According to DFT-r2SCAN, the (110) surface of Co2PtCu2 [Immm] (6.3 Å film) has an average DOS within approximately ±0.2 eV of the Fermi level of 0.592 states/eV per atom, a spin polarization near the Fermi level of -45.86 % and a largest local magnetic moment (spin contribution) of 2.074 μB.
According to DFT (LDA), a Bi3Sb2Te2(100) slab [#12] (14.4 Å thick film) has an average DOS within approximately ±0.2 eV of the Fermi level of 0.343 states/eV per atom.
At the r²SCAN+rVV10 level, a sheet of OsTlOCl4 [C2/m] (2 layers) shows an average DOS within approximately ±0.2 eV of the Fermi level of 0.444 states/eV per atom.
According to PBEsol+SOC, TbCuSb2 [P4/nmm] has an average DOS within approximately ±0.2 eV of the Fermi level of 1.919 states/eV per atom, a largest local magnetic moment (spin contribution) of 5.628 μB and a maximum magnitude of the site-projected orbital moment of 1.801 μB. When TbCuSb2 (P4/nmm) is measured, the ordered moment is 7.8 μB (for Tb, 1.4 K, neutron powder diffraction).
At the DFT-r2SCAN level, a Hf2Si(10-10) slab [#189] (18.8 Å thick film) shows an average DOS within approximately ±0.2 eV of the Fermi level of 0.587 states/eV per atom.
At the HSE12 level, a Ta4FeZn(101) slab [#124] (3.9 Å thick film) shows an average DOS within approximately ±0.2 eV of the Fermi level of 0.597 states/eV per atom.
According to DFT-PBEsol, a Ti2TaSi6(001) slab [#21] (6.5 Å thick film) has an average DOS within approximately ±0.2 eV of the Fermi level of 0.977 states/eV per atom.
At the DFT-HSE06 level, Pt2AgB [#160] shows an average DOS within approximately ±0.2 eV of the Fermi level of 0.186 states/eV per atom and a Fermi-surface average of vF of 8.511 10⁵ m/s.